DFT results

1. MgZnS2 (Cm): r2SCAN lattice parameter a 12.96 Å, unit-cell parameter b 3.900 Å, lattice parameter c 6.781 Å, density 3.027 g cm⁻³, mean NN distance 2.365 Å, angle β between the conventional lattice vectors a and c 99.90 deg
2. Zr3SeS (Cmcm): PBEsol E_f -1.22 eV per atom
3. ScIn3Bi2O4 (Amm2): r2SCAN electronic density of states near the Fermi level (within about 0.4 eV) 0.232 states/eV per atom, max. Γ phonon freq. (computed cell) 649.3 1/cm
4. Ca2O2Cl3 (C2/m), -2% uniaxial strain along [100]: r2SCAN wavenumber of the lowest-lying optical phonon at the Brillouin zone centre (negative if imaginary) 97.80 1/cm
5. VMo3N4 (P-3m1): HSE06 elastic constant C33 843.7 GPa, elastic constant C44 269.3 GPa, polycrystalline Poisson's ratio ν (Hill average) 0.227, longitudinal wave speed c_L in a polycrystal 9.179 km/s, speed of sound (shear waves, polycrystal) 5.455 km/s, Debye characteristic temperature from elastic data 850.5 K
6. AgZn2AlSO3 (Cm): LDA m_h* (harmonic average over directions) 2.335 m0, enthalpy of mixing ΔH_mix from the I-42m end members AgZn2AlS4 and AgZn2AlO4 31.44 meV/atom
7. Ba3SrO4 (Pm-3m): r2SCAN lattice parameter a 5.462 Å, density 5.744 g cm⁻³, mean NN distance 2.731 Å, mean nearest-neighbour (NN) distance of barium for a coordination number of 6 2.731 Å
8. hexagonal Gd2O2S (P-3m1): WC largest single-site spin moment (m_max) 6.883 Bohr magnetons [measured: ordered moment 6.78 μB (powder, for Gd, 1.8 K, magnetisation plateau above 12 T)]
9. KYLuF7 (Amm2): AK13 relative permittivity ε_r (electronic contribution, averaged over directions) 1.983, static refractive index n(0) averaged over directions 1.408
10. TaRu5Al4 (P4/mmm): HSE06 electronic density of states near the Fermi level (within about 0.2 eV) 0.404 states/eV per atom, G_H 129.9 GPa, E_Hill 328.8 GPa, elastic constant C11 425.7 GPa, elastic constant C12 147.5 GPa, elastic constant C13 135.8 GPa
11. Cs2V2TeSSe4 (P1): PBEsol lattice parameter a 6.032 Å, unit-cell parameter b 7.274 Å, lattice parameter c 7.887 Å, density 4.645 g cm⁻³, mean NN distance 2.565 Å
12. Al8P4As3Sb (P3m1), -0.75% uniaxial strain along [11-20]: r2SCAN wavenumber of the lowest-lying optical phonon at the Brillouin zone centre (negative if imaginary) 36.68 1/cm